[r2SCAN+rVV10] SrNi₂F₆ (P3̄1m): V/N = 14 A^3/atom
[r2SCAN+SOC] Pd₄AuIn (C2/m), under 6 GPa: V/N = 15 A^3/atom
[r2SCAN meta-GGA] Cd₄Mg₃Se₂Te₅ (R3m): heat of formation = -0.8 eV per atom
[SevenNet-0 (machine-learned potential)] Au₂CuSn (R3m): heat of formation = -0.1 eV per atom
[PET-OMat-S (machine-learned potential)] In₂GaP₂As (Cm): Debye temperature (elastic) = 295.3 K
[r2SCAN meta-GGA] ScNi₄Ga (F4̄3m): V/N = 13 A^3/atom
[HSE06 hybrid DFT] Cu₂InSnSb₂ (R3m), cell parameters taken from Au₂InSnSb₂: density of states N(E) averaged over approximately EF ± 0.2 eV = 0.471 states/eV per atom
[PBEsol+D3(BJ)] H₃SBr (R3m) (remark: doubtful: it relaxed to a cell whose proportions differ from the given one's by over 8%): calculated bandgap = 4.3 eV
[GGA-PBEsol] wolframite NiWO₄, (100) biaxial strain, ε = -3% (remark: not the ground state): V/N = 10 A^3/atom; vs expt.: unstrained NiWO4 (P2/c): volume = 10.65 Å³/atom (diffraction)
[HSE06 hybrid DFT] In₃Ga₂P₃Sb₂ (R3m), +1% uniaxial deformation along [11̄00]: calculated bandgap = 0.0 eV
[r2SCAN meta-GGA] ThSi2-type YSi2 (I41/amd), +3% biaxial strain in the (110) plane: (110) out-of-plane strain = -1.778 %
[PET-OMat-S (machine-learned potential)] Ti2Ru4IrAl3 (P4mm): elastic stiffness constant C44 = 95.21 GPa, ν (Hill average) = 0.280, polycrystalline longitudinal elastic wave velocity vl = 6.149 km s⁻¹, polycrystalline transverse sound velocity = 3.401 km s⁻¹, Debye temperature (elastic) = 467.7 K
[GGA-PBEsol] Lu2Mg (P63/mmc): (ρλ)_ab = 20.06 10⁻¹⁶ Ω m², c-axis resistivity scaling figure of merit (ρ0λ) = 20.79 10⁻¹⁶ Ω m², ν (Hill average) = 0.250, polycrystalline longitudinal elastic wave velocity vl = 3.218 km s⁻¹, polycrystalline transverse sound velocity = 1.857 km s⁻¹, Debye temperature (elastic) = 207.0 K
[LDA+U] CoNiTe₂O₂ (P4mm), (001) biaxial strain, ε = -1.2%: calculated bandgap = 0.0 eV
[GGA-PBEsol] Mg3Pb4S7 (R-3m), +2.25% uniaxial strain along [0001]: density of states N(E) averaged over approximately EF ± 0.4 eV = 0.058 states/eV per atom, energy difference ΔE with respect to the unstrained lattice = 2.788 meV/atom, uniaxial stress σ (positive in tension) = 1.825 GPa
[PET-OMAD-S (machine-learned potential)] HfCuZn (Immm): heat of formation = -0.2 eV per atom
[r2SCAN meta-GGA] B₄P₂AsSb (R3m): heat of formation = -0.1 eV per atom
[GGA-PBEsol] Sr₆Al₄As₅P₃ (P1): B0 = 51 GPa
[r2SCAN meta-GGA] bcc Li: unit-cell edge length a = 3.478 angstrom, volumetric mass density = 0.548 g/cm³, average nearest-neighbor distance = 3.012 angstrom, average distance between Li and its 8 nearest neighbours = 3.012 angstrom; vs expt.: a = 3.508 Å (293 K), density = 0.53 g/cm³ (bcc, 293 K)
[HSE06 hybrid DFT] TiPtAu (I4mm): calculated bandgap = 0.0 eV
[r2SCAN meta-GGA] InB3As4 (P-4m2): volumetric mass density = 5.537 g/cm³, average nearest-neighbor distance = 2.170 angstrom, unit-cell edge length a = 3.550 angstrom, c-axis lattice parameter = 10.64 angstrom, mean distance between the As site and its first-shell neighbors = 2.121 angstrom
[CHGNet 0.3.0 (machine-learned potential)] NbMoPd (P4/nmm), (001) biaxial strain, ε = -1% (remark: without LO-TO splitting): highest phonon wavenumber at q = 0 (without LO–TO splitting) = 158 1/cm
[r2SCAN+SOC] AgBiF4 (I41/amd), +2.4% biaxial strain in the (001) plane: energy difference ΔE with respect to the unstrained lattice = 6.277 meV/atom, direction-averaged in-plane stress σip (positive for tension) = 2.730 GPa
[r2SCAN meta-GGA] Hf2SiC (P63/mmc), on the lattice of Hf2SiN: calculated bandgap = 0.0 eV
[GGA-PBEsol] HgSc₂Se₄ (P4̄2m): elastic stiffness constant C13 = 21.36 GPa, elastic stiffness constant C33 = 32.57 GPa, elastic stiffness constant C44 = 10.32 GPa, ν (Hill average) = 0.355, polycrystalline longitudinal elastic wave velocity vl = 2.685 km s⁻¹, polycrystalline transverse sound velocity = 1.272 km s⁻¹
[r2SCAN+D3(BJ)-ATM] Ba₃Ta₂O₈ (R3̄m): calculated bandgap = 5.2 eV
[HSEsol] ZrCuIn (F4̄3m), cell parameters taken from ZrAuIn: lowest Γ-point phonon frequency excluding acoustic modes (imaginary reported as negative) = 143.5 1/cm
[EAM (force field)] PtAg₃ (Pm3̄m), (111) biaxial strain, ε = +2% (remark: without LO-TO splitting): highest phonon wavenumber at q = 0 (without LO–TO splitting) = 189 1/cm
[vdW-DF2] VS₂ (R3̄m): V/N = 20 A^3/atom
[TASK] CaMg2PAs (P3m1): effective mass of electrons = 0.44 m_0
[DFT-LDA] Pt₂GaSi (P4/mmm): calculated bandgap = 0.0 eV
[HISS] Cd3HgS3Te (P3m1): calculated lowest direct band-gap energy E_dir = 0.629 eV, hole effective mass (harmonic mean over directions) = 0.316 m_0